Calculated properties

Crystal	Space group	Case	Functional	Remark	Result	experiment
trigonal TiMo₃Al₂C₂	P3m1, #156	-	DFT-PBEsol	-	cell volume per atom 13.1 Å³ per atom	-
chernovite-(Y) (YAsO₄)	-	-	DFT-PBEsol	-	bulk modulus 137 GPa	bulk modulus = 142 GPa (zircon, powder, 300 K, high-pressure XRD)
zinc-blende BP	F-43m, #216	uniaxial strain ε = +0.8% along [001]	PBE0@PBE	-	calculated smallest valence-to-conduction band gap at the same k-point 4.923 eV	BP (F-43m): smallest direct gap = 4.25 eV (film, photo- and electroreflectance)
O3-NaScO₂	R-3m, #166	(0001) plane strained biaxially by +1%	DFT-PBE	doubtful	harmonic mean of the directional hole effective masses 0.998 m₀	-